Simulation summary

Crystal	Symmetry	Case	experiment	Theory	Remark	Result
Ta3W2	R-3m	-	-	r²SCAN	without LO-TO splitting	maximum zone-center phonon frequency (no LO-TO splitting) 187 cm⁻¹
Mg₃Zn₄S₇	R3m, #160	-	-	r²SCAN	doubtful	c-axis lattice thermal conductivity at room temperature 11.19 W/(m K)
ditungsten nitride	P6₃/mmc, #194	-	-	TM	-	mean atomic volume 12.1 Å3/atom
ordered Mg₀.₂₅Hg₀.₇₅Te	P4̄3m, #215	-	-	LAK	-	mean atomic volume 37.1 Å3/atom
Ce₂Ru₂Zn	Immm, #71	-	-	r²SCAN-L	-	density of states within about 0.2 eV of the Fermi energy 1.518 states/eV per atom
Ag₂CuSiTe₄	I4̄2m, #121	-	-	r²SCAN+SOC	-	density of states within about 0.2 eV of the Fermi energy 0.465 states/eV per atom
ordered Mg₀.₂₅Zn₀.₇₅GeO₃	C2, #5	-	-	GGA-PBEsol	-	polycrystalline shear wave velocity 3.093 km/s; elastic Debye temperature θD 460.3 K
Nb5Ag	Cmmm	+1.5% uniaxial strain along [100]	-	HSEsol	-	calculated band gap 0.00 eV
InGaAl2Sb3As	Cm	-	-	r²SCAN	-	enthalpy of formation -0.28 eV atom⁻¹
ordered Mg₀.₂Cd₀.₄Hg₀.₄Te	R3m, #160	-1% biaxial strain in the (0001) plane	-	PET-OMat-S+D3(BJ) (machine-learned potential)	-	mean atomic volume 34.2 Å3/atom
Rb₅InC₂O₆F₂	Pm, #6	-	-	DFT-LDA	-	calculated band gap 3.31 eV
cristobalite-type boron phosphate	I4̄, #82	at 8 GPa	-	r²SCAN	without LO-TO splitting	maximum zone-center phonon frequency (no LO-TO splitting) 1120 cm⁻¹
BiInO2S	P4mm	-	-	HSE06+BSE	-	refractive index n at 589 nm with electron-hole interaction 2.906
Ti₃Pt₃Ge₂C	I4̄m2, #119	-	-	WC	-	enthalpy of formation -0.39 eV atom⁻¹
BaBiO₂Cl	I4mm, #107	-	BaBiO2Cl (Cmcm): band gap 3.71 eV (powder, UV-vis diffuse reflectance)	GW (G0W0@r²SCAN)	-	calculated smallest valence-to-conduction band gap at the same k-point 3.490 eV
Ru₂PtNi	Cmmm, #65	+0.8% biaxial strain in the (100) plane	-	vdW-DF3-opt2	-	density of states within about 0.2 eV of the Fermi energy 1.522 states/eV per atom; mean carrier speed at the Fermi energy 3.495 10⁵ m/s; ΔE vs. the undeformed cell 2.216 meV atom⁻¹; average in-plane stress (σxx + σyy)/2 (tensile > 0) 3.424 GPa
wurtz-stannite Ag₂CdSiS₄	-	+1.2% biaxial strain in the (010) plane	unstrained Ag2CdSiS4 (Pmn21): band gap 2.56 eV (powder, diffuse reflectance)	HSE	-	calculated smallest valence-to-conduction band gap at the same k-point 2.221 eV
RuZnGaAl	F4̄3m, #216	-	-	OFR2	-	density of states within about 0.2 eV of the Fermi energy 0.509 states/eV per atom; mean carrier speed at the Fermi energy 5.714 10⁵ m/s
Na₂Li₃InO₄	C2, #5	-	-	r²SCAN	-	mass per unit volume 3.316 g/cm³; mean NN distance 2.036 Å; lattice parameter a 5.026 Å; b 10.23 Å; lattice parameter c 4.886 Å; conventional-cell β 101.7 deg
α′-gallium(III) sulfide	Cc, #9	+1.2% biaxial strain in the (001) plane	unstrained Ga2S3 (Cc): band gap 2.8 eV	HSE	-	calculated smallest valence-to-conduction band gap at the same k-point 2.940 eV
ordered AlSb₀.₇₅As₀.₂₅	R3̄m, #166	-	-	GGA-PBEsol	-	C33 106.9 GPa; C44 40.55 GPa; Hill-averaged Poisson ratio 0.332; polycrystalline longitudinal elastic wave velocity vl 4.537 km/s; polycrystalline shear wave velocity 2.276 km/s; elastic Debye temperature θD 272.3 K
HfGaS	P4/nmm	-	-	WC	-	density of states within about 0.2 eV of the Fermi energy 0.384 states/eV per atom
Zr2AlN	C2/m	-	-	r²SCAN+D3(BJ)-ATM+SOC	-	density of states within about 0.4 eV of the Fermi energy 0.355 states/eV per atom
cadmium selenide	P4₂/mnm, #136	on the lattice of CdS	unstrained CdSe (hexagonal, P63mc): band gap 1.74 eV	r²SCAN	-	calculated smallest valence-to-conduction band gap at the same k-point 1.495 eV